Simulation summary

- Cs2Hg2Te3 [C2/m], +3% shear strain between [100] and [010]: WC theoretical band gap 0.34 eV
- SrFeCr2O8 [P-3m1, trigonal], uniaxial ε_[11-20] = +2%, ε⊥ = 0: hybrid DFT (HSE06) theoretical band gap 0.00 eV
- In3GaP3As [P3m1, trigonal]: LDA+SOC theoretical band gap 0.00 eV
- wurtzite InSb, uniaxial ε_[0001] = +2.4%, ε⊥ = 0: DFT (LDA) theoretical band gap 0.00 eV [experiment: unstrained InSb (ZnS type, F-43m): band gap 0.17 eV (298 K)]
- Ta3W3Mo2 [Immm]: MGGAC theoretical band gap 0.00 eV
- ferrocene (C10H10Fe) [P21/c, monoclinic]: HSEsol theoretical band gap 4.82 eV
- Co2Ni3Al3 [Amm2, orthorhombic]: optB88-vdW theoretical band gap 0.00 eV
- CmO2 [Fm-3m, cubic]: DFT-PBEsol (remark: doubtful) theoretical band gap 0.00 eV
- Sn2Si5C6Ge [R3m], at 2.5 GPa: GFN1-xTB (tight binding) theoretical band gap 0.00 eV
- HfZr4Zn5 [P4/mmm, tetragonal], +1.6% strain applied along the [100] axis: vdW-DF theoretical band gap 0.00 eV
- C2H7N3O2 [P-1, triclinic]: DD-PBE0 theoretical band gap 6.98 eV
- Cu4CdHgSn2Se4Te4 [Amm2]: DFT (r2SCAN) theoretical band gap 0.00 eV
- Bi2RuFeO6 [P4/mmm, tetragonal]: HSE12s theoretical band gap 0.00 eV
- fcc Ir, +1.5% [110]/[001] shear strain: DFT-PBEsol theoretical band gap 0.00 eV [experiment: unstrained Ir (Fm-3m): band gap 0 eV (a metal, no gap)]
- AgNiRhCl6 [P-31m]: M05-2X theoretical band gap 5.38 eV
- PbWO4 [C2/c, monoclinic], in the unit cell of CeWO4: hybrid DFT (HSE06) theoretical band gap 2.39 eV [experiment: unstrained PbWO4 (scheelite, I41/a): band gap 3.9 eV]